First-principles data

As measured, B2O3 (P3121) has a formation enthalpy of -1273.6 kJ/mol, or -2.64 eV/atom (B2O3-I (hexagonal)). DFT-r2SCAN predicts that boron oxide-I (started as P3121) has an enthalpy of formation of -2.57 eV atom⁻¹.
DFT-HSE06 predicts that SrNiO3 [P63mc] has a theoretical band gap Eg of 3.05 eV.
DFT-PBEsol predicts that FeGeSc [I4/mmm] (no spin) has a theoretical band gap Eg of 0.00 eV.
MS2 gives Sc2InAlN4 [P4mm] a theoretical minimum direct energy gap of 0.785 eV.
PET-OMat-S (machine-learned potential) predicts that Co₂NiO₆Ti [R3] has a mean atomic volume of 9.4 Å³ per atom.
DFT (LDA) gives Ge₂Li₂Se₃ [C2/m] a 50th-percentile optical transition energy of 2.675 eV.
EAM (force field) gives Ag₄Pd₂Ti [C2/m] (-0.5% uniaxial strain along [010]) (remark: doubtful: it relaxed to a cell whose proportions differ from the given one's by over 8%) a mean atomic volume of 16.5 Å³ per atom.
DFT-r2SCAN gives Hf₂K₂O₅ [C2/m] (remark: doubtful: two programs disagree under PBEsol) an enthalpy of formation of -3.11 eV atom⁻¹.
DFT (LDA) gives orthorhombic lead(II) oxide (+1.6% uniaxial strain along [001]) (remark: doubtful) a directionally averaged hole effective mass (harmonic mean) of 5.334 m_e.
Measurements on C7H7ClN2S (P-1) at ambient pressure find a volume of 11.51 Å³/atom (100 K, diffraction). PET-OMAD-S+D3(BJ) (machine-learned potential) predicts that C₇H₇ClN₂S [P-1] (at 2 GPa) has a mean atomic volume of 9.5 Å³ per atom.
DFT-HSE06 gives Co₂Mo₃Nb₄ [P-3m1] a theoretical band gap Eg of 0.00 eV.
DFT-PBEsol predicts that Br₅ClRb₂Ti [I4mm] has a compression modulus of 13 GPa.
r²SCAN+SOC predicts that AlNbW₂ [P4/mmm] (P4/mmm order with 33% unlike pairs) has a mean atomic volume of 16.2 Å³ per atom.
DFT-HSE06 predicts that La3Ag2NiGa2Sn [Ima2] (remark: doubtful: it includes the strain energy of another functional's geometry) has an enthalpy of formation of -0.54 eV atom⁻¹.
DFT-PBEsol gives BeCdSe₃TeZn₂ [Pm] a mean atomic volume of 23.6 Å³ per atom.
DFT-r2SCAN gives zirconium tritelluride (ZrTe₃) [P4/mmm] an enthalpy of formation of -0.14 eV atom⁻¹.
rVV10 predicts that MoS₂Se₂Sn [C2/m] has a min. optical phonon freq. at Γ (imag. as negative) of -86.43 cm-1.
SevenNet-l3i5 (machine-learned potential) predicts that Au₄PtSr [P-6m2] has a G_Hill of 30.31 GPa, a Young's modulus E in the Hill approximation of 82.94 GPa, an elastic stiffness constant C11 of 129.6 GPa, an elastic stiffness constant C12 of 76.45 GPa, an elastic stiffness constant C13 of 91.95 GPa and an elastic stiffness constant C33 of 190.2 GPa.
PET-OMat-S (machine-learned potential) predicts that In4Pd2GaAl [P-6m2] has a min. optical phonon freq. at Γ (imag. as negative) of -54.83 cm-1.
mBEEF gives CS2 [P42/mnm] an average electron effective mass of 1.79 m_e.
DFT-HSE06 gives TcPt3O6 [Cmmm] (+1.5% biaxial strain in the (010) plane) an electronic DOS in a window of about ±0.2 eV centered on the Fermi energy of 0.161 states/eV per atom, an energy difference ΔE with respect to the unstrained lattice of 6.980 meV/atom and an average in-plane stress (σxx + σyy)/2 (tensile > 0) of 6.675 GPa.
DFT-r2SCAN predicts that GaNb₂Si [P6₃/mmc] has an electronic DOS in a window of about ±0.2 eV centered on the Fermi energy of 0.617 states/eV per atom.
DFT-PBEsol predicts that HfSbSr [I4/mmm] has an enthalpy of formation of -0.63 eV atom⁻¹.
DFT-PBEsol predicts that MgCdZn2S4 [I-42m] (+2.25% biaxial strain in the (001) plane) has a directionally averaged hole effective mass (harmonic mean) of 0.480 m_e, an energy difference ΔE with respect to the unstrained lattice of 4.163 meV/atom and an average in-plane stress (σxx + σyy)/2 (tensile > 0) of 1.433 GPa.
SCAN predicts that MgNb₂S₄ [Pnnm] (remark: doubtful: it includes the strain energy of another functional's geometry) has an enthalpy of formation of -1.47 eV atom⁻¹.
MACE-MPA-0 (machine-learned potential) gives Hf₃PtS₄Te₄ [R3m] an elastic stiffness constant C44 of 14.18 GPa, an isotropic Poisson ratio (VRH) of 0.309, a longitudinal wave velocity of the polycrystalline aggregate of 2.666 km s⁻¹, a polycrystalline transverse sound velocity of 1.402 km s⁻¹ and a θD from elastic constants of 155.8 K.
vdW-DF3-opt2 predicts that As₄GeS₈ [F-43m] has a theoretical minimum direct energy gap of 1.344 eV.
PET-OMat-S (machine-learned potential) gives Au₃GaTe₄ [I-42m] a G_Hill of 14.62 GPa, a Young's modulus E in the Hill approximation of 39.86 GPa, an elastic stiffness constant C11 of 59.76 GPa, an elastic stiffness constant C12 of 42.61 GPa, an elastic stiffness constant C13 of 42.49 GPa and an elastic stiffness constant C33 of 62.38 GPa.
Measurements on MnAl (τ, P4/mmm) find an ordered moment of 1.94 μB (for Mn). DFT (LDA) predicts that τ-manganese aluminum has an electronic DOS in a window of about ±0.2 eV centered on the Fermi energy of 0.602 states/eV per atom, a Fermi velocity averaged over the Fermi surface of 4.470 10⁵ m/s, a spin polarisation of the electronic states near the Fermi level of -35.13 % and a largest local magnetic moment (spin contribution) of 2.336 μ_B.
HISS gives Cd₄Po₂SSe [Fmm2] (remark: doubtful: it includes the strain energy of another functional's geometry) a total energy with respect to the I-4-ordered phase of 23.17 meV/atom.
PET-OMat-S (machine-learned potential) gives Cu₂IrNi [I4/mmm] a compression modulus of 192 GPa.
DFT-PBEsol predicts that GaSiV₂ [P6₃/mmc] has an enthalpy of formation of -0.03 eV atom⁻¹.